Simulation summary

crystal & symmetry & system & theory & cell volume per atom [Å³ per atom] & experiment \\
\hline
Sr2ZnN2 & I4/mmm & (001)-plane biaxial strain: -1% & PET-MAD-S 1.6 (machine-learned potential) & 18.6 & unstrained Sr2ZnN2 (I4/mmm): volume 19.24 Å³/atom (diffraction) \\